When Au1 Cr1 S4 (P2/m, #10) is calculated with HSE06, the calculated E<sub>gap</sub> is 0.82 eV.
When monoclinic Sr<sub>3</sub>Ga<sub>2</sub>P<sub>4</sub> (strontium gallium phosphide) (C2/c, no. 15) is calculated with HSE06, the calculated E<sub>gap</sub> is 1.78 eV.
When Li5Mn3Cr2O10 (P-1) is calculated with HSE06, the calculated E<sub>gap</sub> is 2.79 eV.
When SrVO3 (P4/mbm) is calculated with HSE06, the calculated E<sub>gap</sub> is 1.51 eV.
We ran r2SCAN on tetragonal Ba<sub>2</sub>RhCu<sub>3</sub>Sb<sub>4</sub> (barium rhodium copper antimonide) (P-4m2, no. 115) and found that its calculated E<sub>gap</sub> is 0.00 eV.
When tetragonal AgGaSnSe<sub>4</sub> (silver gallium tin selenide) (I-4, no. 82) is calculated with HSE06, the calculated E<sub>gap</sub> is 1.83 eV. When AgGaSnSe4 (tetragonal) is measured, the band gap is 1.7 eV.
When monoclinic AgNiBr<sub>4</sub> (silver nickel bromide) (P2/m, no. 10) is calculated with HSE06, the calculated E<sub>gap</sub> is 0.00 eV.
We ran HSE06 on monoclinic Na<sub>3</sub>BiO<sub>4</sub> (sodium bismuth oxide) (P2/c, no. 13) and found that its calculated E<sub>gap</sub> is 2.59 eV. Experiment gives Na3BiO4 (P2/c) a band gap of 2.61 eV (monoclinic, powder).
We ran HSE06 on tetragonal CdZrWO<sub>6</sub> (cadmium zirconium tungsten oxide) (P4<sub>2</sub>nm, no. 102) and found that its calculated E<sub>gap</sub> is 3.76 eV.
When GdTa3O9 (P21/m) is calculated with HSE06, the calculated E<sub>gap</sub> is 4.88 eV.
We ran HSE06 on monoclinic NaO<sub>8</sub>P<sub>3</sub> (C2/m, no. 12) and found that its calculated E<sub>gap</sub> is 6.66 eV.
When monoclinic NiInTiSe<sub>3</sub> (nickel indium titanium selenide) (P2<sub>1</sub>/m, no. 11) is calculated with r2SCAN, the calculated E<sub>gap</sub> is 0.00 eV.
When tetragonal intermetallic Y<sub>5</sub>MgRh<sub>4</sub> (P4/mmm, no. 123) is calculated with r2SCAN, the calculated E<sub>gap</sub> is 0.00 eV.
We ran r²SCAN+U on monoclinic Li<sub>2</sub>CuNiF<sub>6</sub> (lithium copper nickel fluoride) (P2<sub>1</sub>/c, no. 14) and found that its calculated E<sub>gap</sub> is 1.64 eV.
We ran r2SCAN on monoclinic intermetallic Y<sub>2</sub>IrCu (P2<sub>1</sub>/m, no. 11) and found that its calculated E<sub>gap</sub> is 0.00 eV.
When monoclinic Tl<sub>3</sub>PaV<sub>2</sub>Te<sub>6</sub> (thallium protactinium vanadium telluride) (C2/m, no. 12) is calculated with HSE06, the calculated E<sub>gap</sub> is 0.94 eV.